DFT results

According to DFT-r2SCAN, La2SiO4Se (Pbcm, no. 57) has an electron effective mass mn* (density of states) of 4.5 m_0, an effective density of states in the conduction band at 300 K of 2.4e+20 per cm³, a spacing of the two lowest CBs of 0.00 eV, a hole effective mass mh* of 1.1 m_0, a density of states effective mass of holes of 4.7 m_0 and a valence-band effective DOS at 300 K of 2.6e+20 per cm³. According to DFT-r2SCAN, InPtAgO4 (Imma, no. 74) has an electron m* (∥ b) of 0.38 m_0, a me* along c of 0.46 m_0 and an electron effective mass along the a axis of 0.67 m_0. At the r2SCAN+rVV10 level, Bi2Se3 (P21/m) shows a bulk modulus K of 27 GPa. Experimentally, Bi2Se3 (rhombohedral tetradymite, R-3m) has a bulk modulus of 53 GPa (300 K, high-pressure powder XRD). At the r2SCAN+rVV10 level, Ba3In2I8 (C2/m) shows a hull distance of 120 meV atom⁻¹, an E_coh of 3.31 eV/atom, a D_calc of 4.22 g/cm^3 and a spin-orbit-corrected formation energy per atom of -1.474 eV/atom. At the r2SCAN+rVV10 level, PuCePBr2 (P3m1, no. 156) shows a magnetization of 0.36 T and an electron spin polarisation at εF of 31 %. According to DFT-r2SCAN, CrV6Ge (Pm-3, no. 200) has an average volume per atom of 13.2 Å³/atom. According to DFT-r2SCAN, SnPdNiHf (F-43m, no. 216) has an avg. Bader vol. (Hf) of 13.5 Å^3, an avg. Bader vol. (Ni) of 15.0 Å^3, an avg. Bader vol. (Pd) of 18.6 Å^3 and an avg. Bader vol. (Sn) of 18.8 Å^3. According to DFT-r2SCAN, Cu4CaBa2O8 (Cmmm, no. 65) (remark: metallic, and in good metals electrons carry most of the heat) has a B/G of 2.59, a longitudinal elastic wave velocity (vl) of 5.33 km/s, a transverse speed of sound of 2.69 km/s, an average elastic wave velocity vm of 3.02 km/s, a Debye temperature θD of 378 K and a lower limit of lattice thermal conductivity of 1.1 W m-1 K-1.